When K$_2$TaNbO$_6$ [#160] (external pressure of 4 GPa) is calculated with r²SCAN, the computed lowest direct bandgap is 2.483 eV.
We ran GW (G0W0@PBE) on α-quartz SiO$_2$ [#154] (uniaxially strained by +2.4% along [0001]) and found that its computed lowest direct bandgap is 9.141 eV. Measurements on unstrained SiO2 (P42/mnm) find an optical gap of 8.75 eV (single crystal, 290 K, optical absorption threshold).